Simulation summary

## LaY₃P₄ (I4/mmm)
PBE results
volume per atom: 24.0 Å3/atom

## yttrium tantalate (Cmmm)
AM05 results
volume per atom: 13.2 Å3/atom
observed: YTaO4 (P2/c): volume = 12.21 Å³/atom (diffraction)

## ordered SnS₀.₅Se₁.₅ (C2/m)
PBE+D3(BJ) results
volume per atom: 24.9 Å3/atom

## rhombohedral perovskite cesium germanium tribromide
PBE results
volume per atom: 38.7 Å3/atom

## yttrium chloride (Pm3̄m)
LDA results
volume per atom: 34.0 Å3/atom
observed: YCl3 (C2/m): volume = 31.05 Å³/atom (diffraction)

## InGaAl₂As₂Sb₂ (Pm)
r2SCAN results
volume per atom: 27.5 Å3/atom

## YHf₂B₆ (R3̄m)
PBEsol results
volume per atom: 10.4 Å3/atom

## gamma-MoNi₃
PBEsol results
volume per atom: 11.4 Å3/atom
observed: volume = 11.90 Å³/atom (diffraction)

## Ge3Si (P-4m2)
r2SCAN results
volume per atom: 22.0 Å3/atom

## HfTi₂N₃ (P2/m)
PBE results
volume per atom: 10.4 Å3/atom

## TiWCo₄ (P6̄m2)
MACE-MPA-0 (machine-learned potential) results
volume per atom: 12.3 Å3/atom

## BaSrCa₂Nb₄O₁₂ (I4mm)
SevenNet-l3i5 (machine-learned potential) results
volume per atom: 13.8 Å3/atom

## La₂NiS₄ (I4/mmm)
MACE-MPA-0 (machine-learned potential) results
volume per atom: 22.7 Å3/atom

## Ga4AlP4N (Cm)
PBE results
volume per atom: 18.8 Å3/atom

## silver antimony selenide (P4/mmm)
r2SCAN results
volume per atom: 23.5 Å3/atom

## RbHInBP₂O₉ (P1̄)
PBE results
volume per atom: 13.0 Å3/atom

## PbScAlSnO₆ (R3)
PBEsol results
volume per atom: 11.9 Å3/atom

## Zn₂GaAl₃O₈ (R3̄m)
PBE results
volume per atom: 10.0 Å3/atom

## ordered GaTe₀.₅S₀.₅ (P6̄m2)
PET-OMat-S+D3(BJ) (machine-learned potential) results
volume per atom: 25.4 Å3/atom

## LiAg (R3̄m)
PET-OMAD-S (machine-learned potential) results
volume per atom: 15.7 Å3/atom
observed: LiAg (Pm-3m): volume = 15.90 Å³/atom (diffraction)

## rock-salt titanium nitride (Fm3̄m)
PBE results
volume per atom: 9.6 Å3/atom
observed: volume = 9.49 Å³/atom (diffraction)

## L12 LaPb3 (Pm-3m)
PBE+D3(BJ) results
volume per atom: 29.3 Å3/atom
observed: volume = 30.16 Å³/atom (diffraction)

## ZrSn₃Se₈ (P3̄m1)
PET-MAD-S 1.6+D3(BJ) (machine-learned potential) results
volume per atom: 26.0 Å3/atom

## TaW₃Ag (Cm)
PBEsol results
volume per atom: 16.2 Å3/atom

## wurtzite zinc telluride (P6₃mc)
r2SCAN+D3(BJ)-ATM results
volume per atom: 28.2 Å3/atom
observed: volume = 27.59 Å³/atom (diffraction)

## Cd₂AsBr (P3m1)
MACE-MPA-0 (machine-learned potential) results
volume per atom: 28.1 Å3/atom

## rock-salt tin arsenide
PBEsol results
volume per atom: 23.3 Å3/atom

## MgCdO2 (Pm)
PBEsol results
volume per atom: 14.0 Å3/atom

## ZnCdNi₄O₈ (F4̄3m)
PET-OMat-S (machine-learned potential) results
volume per atom: 11.0 Å3/atom

## ZrSnN₂Cl₂ (C2/m)
PBE+D3(BJ) results
volume per atom: 17.4 Å3/atom

## Bi₂Te₂Se (R3̄m)
LDA results
volume per atom: 31.2 Å3/atom

## GeSi₂N₄ (Pm)
GFN1-xTB (tight binding) results
volume per atom: 11.8 Å3/atom